Q: What does PET-MAD-S 1.6 (machine-learned potential) give for In₂Ga₂NAs₃ (Pm, No. 6) (biaxially strained by -0.5% in the (100) plane)?
A: The volume is 21.8 Å³/atom.

Task: estimate the PET-OMat-S (machine-learned potential) result for Sr₂MgIrO₆ (Fm3̄m, No. 225).
Answer: volume 12.7 Å³/atom

Q: What does revPBE give for Ga₅AlAs₆ (Cm, No. 8)?
A: The volume is 24.7 Å³/atom.

Experimentally, CsPbBr3 (Pm-3m) has a volume of 40.45 Å³/atom (diffraction).
Task: estimate the LDA result for cubic perovskite CsPbBr₃.
Answer: volume 38.6 Å³/atom

Task: estimate the MACE-MPA-0 (machine-learned potential) result for SnNbGe₂ (Pmm2, No. 25) (remark: doubtful: it relaxed to a cell whose proportions differ from the given one's by over 8%).
Answer: volume 24.0 Å³/atom

Q: What does r²SCAN give for PdNi₃SiGe₃ (Pm, No. 6)?
A: The volume is 13.7 Å³/atom.

In the lab, Na2O (Fm-3m) at ambient pressure shows a volume of 14.25 Å³/atom (diffraction).
Q: What does LDA give for Na₂O (Pn3̄m, No. 224) (P = 2 GPa)?
A: The volume is 18.6 Å³/atom.

Q: What does PBE+D3(BJ) give for InGaSSe (R3m, No. 160) (-1.5% uniaxial deformation along [112̄0])?
A: The volume is 25.1 Å³/atom.

Q: What does GFN1-xTB (tight binding) give for Ga7P5As2 (R3m) (+1.5% biaxial strain in the (10-10) plane)?
A: The volume is 23.4 Å³/atom.

As measured, unstrained SrZrO3 (Pnma) has a volume of 13.79 Å³/atom (diffraction).
Q: What does PBE give for cubic SrZrO₃ (Pm3̄m, No. 221) (biaxially strained by +1% in the (111) plane)?
A: The volume is 14.6 Å³/atom.

Q: What does PET-OMat-S (machine-learned potential) give for La₃Pt₂ (R3̄, No. 148)?
A: The volume is 28.2 Å³/atom.

Task: estimate the PBE result for InGaAlN3 (P3m1).
Answer: volume 12.8 Å³/atom

Task: estimate the PBEsol result for Co₂AuCu₃Sn₆ (P312, No. 149) (+2.4% uniaxial deformation along [112̄0]).
Answer: volume 18.4 Å³/atom

As measured, Rh (Fm-3m) has a volume of 13.75 Å³/atom (diffraction).
Task: estimate the GFN1-xTB (tight binding) result for Rh (P63/mmc).
Answer: volume 14.3 Å³/atom

Q: What does SevenNet-0 (machine-learned potential) give for ordered PtGe₀.₁₂₅Si₀.₈₇₅ (Pm, No. 6) (biaxially strained by -1.5% in the (100) plane)?
A: The volume is 15.7 Å³/atom.

Task: estimate the PBE result for In₃ScAl₂N₆ (P31m, No. 157) (-2.4% uniaxial deformation along [112̄0]).
Answer: volume 13.7 Å³/atom

As measured, unstrained TiPdGe (P-62m) has a volume of 15.52 Å³/atom (293 K, diffraction).
Q: What does PBE give for TiPdGe (P6̄2m, No. 189) (biaxially strained by -1.5% in the (0001) plane)?
A: The volume is 15.7 Å³/atom.

Q: What does PBE give for Al₃NPAs (P3m1, No. 156) (-1.5% uniaxial deformation along [0001])?
A: The volume is 17.9 Å³/atom.

Q: What does r²SCAN+rVV10 give for half-Heusler YNiBi (F-43m) (-3% biaxial strain in the (001) plane)?
A: The volume is 21.1 Å³/atom.

Q: What does optB88-vdW give for GaBAs₂ (P4̄m2, No. 115)?
A: The volume is 18.8 Å³/atom.

In the lab, MgTe (P63mc) shows a volume of 33.00 Å³/atom (diffraction).
Q: What does PBEsol+D3 give for B8 MgTe?
A: The volume is 25.8 Å³/atom.

Q: What does PBE give for ordered Ge₀.₇₅Si₀.₂₅ (P3m1, No. 156)?
A: The volume is 23.0 Å³/atom.

Task: estimate the SevenNet-l3i5 (machine-learned potential) result for ordered In₀.₅Ga₀.₅Sb (P3m1, No. 156).
Answer: volume 33.2 Å³/atom

Task: estimate the PBEsol result for ScBN₂ (P3m1, No. 156).
Answer: volume 10.0 Å³/atom